Compound, Symmetry, System, Theory, Remark, Result, measured
Ni7Cu2, P-31m, at 12 GPa, r2SCAN meta-GGA, -, density of states within about 0.2 eV of the Fermi level 1.049 states/eV per atom; spin polarisation near the Fermi level -70.69 %; largest spin moment on one atom 0.678 μB, -
In2S2Te, Immm, -, rSCAN, -, density of states within about 0.2 eV of the Fermi level 0.220 states/eV per atom, -
TaVW6, Cmmm, -, r2SCAN meta-GGA, doubtful, density of states within about 0.2 eV of the Fermi level 0.304 states/eV per atom, -
Ti3Ga4, Immm, -, GGA-PBEsol, -, density of states within about 0.2 eV of the Fermi level 0.516 states/eV per atom, -
CoN, F-43m, +2% biaxial strain in the (110) plane, v2-sregTM, -, density of states within about 0.2 eV of the Fermi level 0.749 states/eV per atom; mean Fermi velocity 4.714 10⁵ m/s, -
Zr2Ta2C3, C2/m, +3% shear strain between [001] and [010], GGA-PBEsol, -, density of states within about 0.2 eV of the Fermi level 0.288 states/eV per atom; energy relative to the unstrained cell 6.170 meV/atom; shear stress 4.922 GPa, -
Ge6SiC, P3m1, -3.6% biaxial strain in the (0001) plane, N12, -, "density of states within about 0.2 eV of the Fermi level 0.087 states/eV per atom; energy relative to the unstrained cell 32.01 meV/atom; mean in-plane stress, positive in tension -7.535 GPa", -
Sr2CuO2Cl2, I4/mmm, -, WC, -, density of states within about 0.2 eV of the Fermi level 0.125 states/eV per atom, -
ReFe, Pmma, -, GGA-PBEsol, -, density of states within about 0.2 eV of the Fermi level 0.988 states/eV per atom; mean Fermi velocity 3.776 10⁵ m/s; shear modulus (Hill average) 187.1 GPa; Young's modulus (Hill average) 478.1 GPa; Poisson's ratio (Hill average) 0.278; longitudinal speed of sound in a polycrystal 6.072 km/s, -
Mg4CuGa, I422, "+2.4% biaxial strain in the (110) plane, other dimensions held", HSE06 hybrid DFT, -, density of states within about 0.2 eV of the Fermi level 0.300 states/eV per atom, -
Mo5Al2C2N, R-3m, on the lattice of Ti5Al2C2N, r2SCAN meta-GGA, -, density of states within about 0.2 eV of the Fermi level 0.749 states/eV per atom, -
In3Au2Sb3P2, C2/m, -, GGA-PBEsol, -, density of states within about 0.2 eV of the Fermi level 0.432 states/eV per atom, -
In2Pd6B, Fm-3m, -, mBEEF, -, density of states within about 0.2 eV of the Fermi level 0.371 states/eV per atom, -
Zr5Mn3, P4/mmm, -, r2SCAN meta-GGA, -, density of states within about 0.2 eV of the Fermi level 1.027 states/eV per atom, -
Hf5Mn4Cu, P4/mmm, -, r2SCAN meta-GGA, -, density of states within about 0.2 eV of the Fermi level 1.229 states/eV per atom; spin polarisation near the Fermi level -52.23 %; largest spin moment on one atom 3.365 μB, -
Co2FeAl, Fm-3m, -, GGA-PBEsol, -, density of states within about 0.2 eV of the Fermi level 0.280 states/eV per atom; mean Fermi velocity 5.997 10⁵ m/s; spin polarisation near the Fermi level 56.74 %; largest spin moment on one atom 2.689 μB, "CoFe0.5Al0.5 (Pm-3m): ordered moment 2.68 μB (film, 10 nm, for Fe, 300 K, XMCD sum rules)"